{"compound": "MgB2GeN4", "space_group": "I-42m", "method": "r2SCAN meta-GGA", "static ε_r": 11}
{"compound": "In2Te5", "space_group": "I4/m", "system": "-1.5% biaxial strain in the (001) plane", "method": "DFT (PBEsol)", "remark": "doubtful", "static ε_r": 26}
{"compound": "BeCsBrCl2", "space_group": "Cc", "system": "+2.4% uniaxial strain along [100]", "method": "r²SCAN+D3(BJ)", "static ε_r": 5}
{"compound": "Pt3Ti2ZrSi3", "space_group": "P3m1", "system": "+2% biaxial strain in the (0001) plane, other dimensions held", "method": "DFT (PBEsol)", "static ε_r": 23}
{"compound": "LaAcCs2TeS3", "space_group": "Pm", "method": "r2SCAN meta-GGA", "static ε_r": 13}
{"compound": "Al2ZnSe4", "space_group": "P-42m", "system": "-0.75% uniaxial strain along [110]", "method": "DFT (PBEsol)", "static ε_r": 9}
{"compound": "PbBi2HfO6", "space_group": "R3", "method": "DFT (PBEsol)", "static ε_r": 45}
{"compound": "SrBa2As2", "space_group": "P-3m1", "method": "DFT (PBEsol)", "remark": "doubtful", "static ε_r": 21}
{"compound": "BiCaBaSbO6", "space_group": "R3", "method": "r²SCAN+D3(BJ)", "static ε_r": 23}
{"compound": "HfO2", "space_group": "Pmn21", "system": "+3.38% shear strain between [100] and [010]", "measured": "unstrained HfO2 (phase not stated): static permittivity = 25 (298 K)", "method": "DFT (PBEsol)", "static ε_r": 21}
{"compound": "Rb6OTe2", "space_group": "Fm-3m", "system": "on the lattice of Cs6OTe2", "method": "r²SCAN+D3(BJ)-ATM", "static ε_r": 12}
{"compound": "MgCdZnO3", "space_group": "P-3m1", "method": "r²SCAN+D4", "static ε_r": 17}
{"compound": "MgK2GeSeS3", "space_group": "Cm", "method": "DFT (PBEsol)", "static ε_r": 8}
{"compound": "Tl3CO3F", "space_group": "P63/m", "method": "DFT (PBEsol)", "static ε_r": 25}
{"compound": "GaNaH4", "space_group": "Cmcm", "method": "r²SCAN+D3(BJ)", "static ε_r": 6}
{"compound": "MgSe", "space_group": "P42/mnm", "method": "r2SCAN meta-GGA", "static ε_r": 6}
{"compound": "InKSe2", "space_group": "P-3m1", "method": "r²SCAN+D3(BJ)", "static ε_r": 13}
{"compound": "SnBaO3", "space_group": "Pnma", "measured": "SnBaO3 (Pm-3m): static permittivity = 18 (298 K, at 2.5 MHz)", "method": "r2SCAN meta-GGA", "static ε_r": 12}
{"compound": "Zn2Be2TeSe3", "space_group": "Pm", "system": "-2% biaxial strain in the (100) plane", "method": "DFT (PBEsol)", "static ε_r": 9}
{"compound": "Sn2NaCsO3", "space_group": "C2", "method": "r2SCAN meta-GGA", "static ε_r": 7}
{"compound": "NiBaF6", "space_group": "R-3m", "system": "-1% uniaxial strain along [1-100]", "method": "DFT (PBEsol)", "static ε_r": 9}
{"compound": "SiO2", "space_group": "Ibam", "system": "-2.4% biaxial strain in the (010) plane", "measured": "unstrained SiO2 (amorphous): static permittivity = 3.9 (298 K)", "method": "r2SCAN meta-GGA", "static ε_r": 5}
{"compound": "Hf2Ba3O7", "space_group": "I4/mmm", "system": "-1.5% biaxial strain in the (100) plane", "method": "DFT (PBEsol)", "static ε_r": 37}
{"compound": "Li3ClBr2", "space_group": "Imm2", "method": "DFT (PBEsol)", "static ε_r": 5}
{"compound": "ZnSr2BaSi2O8", "space_group": "P-3m1", "method": "DFT (PBEsol)", "static ε_r": 21}
{"compound": "ZnMg5Se6", "space_group": "Cm", "method": "r2SCAN meta-GGA", "static ε_r": 7}
{"compound": "chalcopyrite-type ZnSiP2", "system": "-3% uniaxial strain along [110]", "measured": "unstrained ZnSiP2 (I-42d): static permittivity = 11.52 (average over crystal directions)", "method": "r2SCAN meta-GGA", "static ε_r": 11}
{"compound": "InKH2", "space_group": "Cmcm", "method": "DFT (PBEsol)", "remark": "doubtful", "static ε_r": 10}
{"compound": "Zn2NaKP2", "space_group": "P4mm", "method": "r²SCAN+D3(BJ)", "remark": "doubtful", "static ε_r": 14}
{"compound": "Al2Se3", "space_group": "Cc", "system": "-1% biaxial strain in the (001) plane", "method": "r2SCAN meta-GGA", "static ε_r": 8}
{"compound": "MgGeAsP", "space_group": "I212121", "method": "DFT (PBEsol)", "remark": "doubtful", "static ε_r": 13}
{"compound": "Zn2Cd2BeTe5", "space_group": "Imm2", "method": "DFT (PBEsol)", "remark": "doubtful", "static ε_r": 11}